DFT (r2SCAN) gives K3O3N (#108) a volume of 19.0 Å³ per atom. As measured, it has a volume of 19.74 Å³/atom (diffraction).
DFT (r2SCAN) predicts that PdCeF6 (#225) (remark: the magnetic order is undecided) has a net moment of 0.25 μB per atom.
r²SCAN+U gives ReFeNiO6 (#113) a net moment of 0.00 μB per atom.
spin-polarised G0W0@HSE06 gives CrAsO4 (#109) (start: HSE06) a margin from the conduction edge up to the lowest empty d level by G0W0 from HSE06 of 2.04 eV.
DFT (r2SCAN) predicts that NbAcBa2O6 (#44) has a volume of 17.3 Å³ per atom.
r²SCAN+U gives V4Cs2O9 (#122) a largest atomic moment of 0.68 μB, a magnetisation of 0.00 T and a lead of parallel spins over the best other order of -3.2 meV per magnetic atom.
DFT (r2SCAN) predicts that La2BaCl8 (#12) has a volume of 27.3 Å³ per atom.
DFT (PBE) gives LuRbSe2 (#166) a density of 5.78 g/cm³, an energy above competing phases of -152 meV/atom and a cohesive energy of 4.23 eV/atom.
DFT (r2SCAN) gives CsFeO2 (P41212) a largest atomic moment of 3.48 μB, a magnetisation of 0.00 T and a lead of parallel spins over the best other order of -501 meV per magnetic atom. When CsFeO2 (Pbca) is measured, the ordered moment is 3.9 μB (for Fe, neutron powder diffraction).
rev-vdW-DF2 gives SbAsF8 (P1) a volume of 16.3 Å³ per atom. Experimentally, SbAsF8 (P21/m) has a volume of 15.48 Å³/atom (diffraction).
r²SCAN+U predicts that double perovskite RuNiLa2O6 has a spin polarisation of a current along its best direction of 0.0 %, a largest altermagnetic splitting of 0.00 eV, a mean altermagnetic splitting of 0.000 eV and a lead of the best altermagnetic order over the best other of -2.8 meV per magnetic atom.
r²SCAN+rVV10 predicts that Ta2SrK2O7 (#139) has a net moment of 0.00 μB per atom.
r²SCAN+D4 gives C5N4Cl8 (#81) a net moment of 0.00 μB per atom.
DFT (r2SCAN) predicts that Ta2TiScCN3 (#156) has an energy of formation of -1.57 eV per atom.
r²SCAN+rVV10 predicts that suredaite (SnPbS3) has a bulk modulus of 36 GPa.
DFT (r2SCAN) predicts that CsYZn3Te5 (R3m) has a volume of 32.9 Å³ per atom.
DFT (r2SCAN) predicts that HfTh2O6 (#164) has a net moment of 0.00 μB per atom.
hybrid DFT (HSE06) gives PdMnAc2O6 (#225) a density of 9.28 g/cm³.
r²SCANh gives In2AgLiS4 (#82) an energy of formation of -0.89 eV per atom.
DFT (r2SCAN) gives Cs2Ag2MnTe4 (C222) a net moment of 0.33 μB per atom.
DFT (r2SCAN) gives Pb2CaTeO6 (#15) a density of 7.82 g/cm³, an energy above competing phases of 10 meV/atom and a cohesive energy of 4.42 eV/atom. As measured, Pb2CaTeO6 (monoclinic) has a density of 7.888 g/cm³ (X-ray density).
r²SCAN+rVV10 predicts that TlK2Cl3 (#65) has a net moment of 0.00 μB per atom.
r²SCAN+U gives Fe2MoO4 (Imma) a density of 5.57 g/cm³ and an energy above competing phases of 2 meV/atom.
DFT (r2SCAN) predicts that VFeB2 (Amm2) has a net moment of 0.55 μB per atom.
r²SCANh gives ZnBeLaH7 (#8) a computed band gap of 3.16 eV.
HSEsol predicts that AuNaTe (#194) has a computed band gap of 0.00 eV.
DFT (r2SCAN) predicts that UScS3 (#63) has a computed band gap of 0.23 eV.
DFT (r2SCAN) gives Zn8Hf4La (#191) a volume of 17.9 Å³ per atom.
DFT (r2SCAN) gives Cd2Ba3O3S2 (#160) a net moment of 0.00 μB per atom.
r²SCAN+U predicts that FeNiKF6 (#74) has a computed least direct gap of 2.48 eV.
r²SCAN, static, by perturbation theory gives SrLi2GeS4 (#121) a powder's static d of 6.04 pm/V and a largest static d for like polarisations of 8.26 pm/V.
DFT (r2SCAN) predicts that Cu2Cl3 (#44) has an energy of formation of -0.69 eV per atom.